Computed values

Task: estimate the SevenNet-l3i5 (machine-learned potential) result for Ruddlesden-Popper distrontium stannate (I4/mmm).
Answer: cell volume per atom 15.4 A^3/atom

Task: estimate the r2SCAN+D3(BJ) result for monoclinic hafnium titanium vanadium telluride Hf₂TiVTe₈ (C2/m).
Answer: cell volume per atom 28.4 A^3/atom

Task: estimate the GGA-PBEsol result for HgB2SnO6 (R-3).
Answer: cell volume per atom 11.1 A^3/atom

Task: estimate the GGA-PBEsol result for tetragonal intermetallic RbNaCd₂Bi₂ (P4mm).
Answer: cell volume per atom 33.1 A^3/atom

Q: What does r2SCAN+D3(BJ) give for CaS2O6 (R3)?
A: The cell volume per atom is 16.8 A^3/atom.

Q: What does HSE06 give for hexagonal hafnium zirconium gallium antimonide Hf₃Zr₃GaSb₂ (P6̄2m)?
A: The cell volume per atom is 21.4 A^3/atom.

Q: What does r²SCAN give for rhombohedral InSbTe₂ (R3̄m)?
A: The cell volume per atom is 32.1 A^3/atom.

Task: estimate the r²SCAN result for tetragonal La₂Sc₂Ge₂N (I4/mmm).
Answer: cell volume per atom 22.1 A^3/atom

Q: What does SCAN+rVV10 give for Hf2TiSi2 (P4/mbm)?
A: The cell volume per atom is 16.8 A^3/atom.

Task: estimate the HSE12 result for Y2Au2Hg3 (C2/m).
Answer: cell volume per atom 22.7 A^3/atom

Task: estimate the GGA-PBEsol result for SrInP (P4/nmm).
Answer: cell volume per atom 27.9 A^3/atom

Q: What does LDA give for Y3ZnAg2 (P-3m1)?
A: The cell volume per atom is 21.5 A^3/atom.

In the lab, YPo (Fm-3m) shows a volume of 30.53 Å³/atom (diffraction).
Q: What does GGA-PBEsol give for YPo (Fm-3m)?
A: The cell volume per atom is 30.6 A^3/atom.

Task: estimate the HSE06+D3 result for Sn3SiAs4S4 (P1).
Answer: cell volume per atom 27.2 A^3/atom

Q: What does LDA give for MnIrCl6 (C2)?
A: The cell volume per atom is 20.6 A^3/atom.

Q: What does GGA-PBEsol give for Zr6AlGa2N3 (C2/m)?
A: The cell volume per atom is 15.8 A^3/atom.